[r2SCAN+U] CrTlCs2F6 (space group Fm-3m, no. 225): volume = 19.3 Å³/atom
[rev-vdW-DF2] Al(OH)2F (space group P-1): volume = 8.7 Å³/atom
[r2SCAN+D4] NO3Br (bromine nitrate) (space group P2_1/m, no. 11): volume = 17.0 Å³/atom
[r2SCAN] Al4Nb (space group P4/nmm, no. 129): volume = 15.9 Å³/atom
[r2SCAN] AuAgS (space group I4_1/amd, no. 141): volume = 25.3 Å³/atom
[r2SCAN+U] MnFe2TcO6 (space group Pc): volume = 10.6 Å³/atom
[r2SCAN] Li4Sr3Sb4 (space group Immm): volume = 26.2 Å³/atom; vs experimental value: volume = 26.35 Å³/atom (diffraction)
[r2SCAN0] LiTaF6 (lithium hexafluorotantalate) (space group R-3, no. 148): volume = 13.3 Å³/atom
[PBE] Sr5I2O12 (space group P1), no spin: volume = 15.9 Å³/atom
[PBE] TiYSi (space group P4/nmm, no. 129): volume = 20.6 Å³/atom
[r2SCAN+rVV10] Ti3C2O2 (space group R-3m): volume = 10.8 Å³/atom
[r2SCAN] Mn3Ni3SbAs2 (space group I-4m2): volume = 15.5 Å³/atom
[PBE] TiO (titanium monoxide) (space group Pm-3m, no. 221): volume = 11.3 Å³/atom; vs experimental value: TiO (Fm-3m): volume = 9.89 Å³/atom (diffraction)
[r2SCAN] Cs2AgAu (space group Fm-3m): volume = 41.1 Å³/atom
[r2SCAN] NaFeO2 (space group Fd-3m): volume = 18.3 Å³/atom; vs experimental value: NaFeO2 (Pna21): volume = 13.60 Å³/atom (diffraction)
[r2SCAN] PbK9 (space group P4/nmm, no. 129): volume = 70.3 Å³/atom
[PBE] Bi2Ag3Cs3 (space group R-3m, no. 166): volume = 40.6 Å³/atom
[r2SCAN] TiInF6 (space group Imma, no. 74): volume = 19.8 Å³/atom
[HSE06] Lu10O23Se4 (space group P1, no. 1): volume = 14.0 Å³/atom
[r2SCAN] Co3La3CaC3 (space group Imm2, no. 44): volume = 20.5 Å³/atom
[r2SCAN] CsK(SCN)2 (space group P1): volume = 24.7 Å³/atom
[r2SCAN+rVV10] SrMnP (space group P4/nmm): volume = 24.3 Å³/atom
[r2SCAN] Ni3Co2Mn4Mg (space group Pm, no. 6): volume = 12.2 Å³/atom
[r2SCAN+rVV10] MnKO2 (space group Cmcm, no. 63): volume = 16.4 Å³/atom
[r2SCAN] RbClO4He (space group F-43m, no. 216): volume = 15.9 Å³/atom
[r2SCAN+U] TaNiSr2O6 (space group I4/m, no. 87): volume = 12.1 Å³/atom
[r2SCAN] SnNbTi (space group P6_3/mmc, no. 194): volume = 18.4 Å³/atom
[r2SCAN+U] Sr2Ca2Mn3O9 (space group Imm2): volume = 12.4 Å³/atom
[PBE] GdTe (space group Fm-3m): volume = 30.6 Å³/atom
[PBEsol] KLiMn2O5 (space group P1): volume = 11.5 Å³/atom
[PBE] AlLiK2H6 (space group Fm-3m, no. 225): volume = 12.0 Å³/atom
[r2SCAN+U] PaScBa2O6 (space group Fm-3m, no. 225), nonmagnetic calculation: volume = 15.7 Å³/atom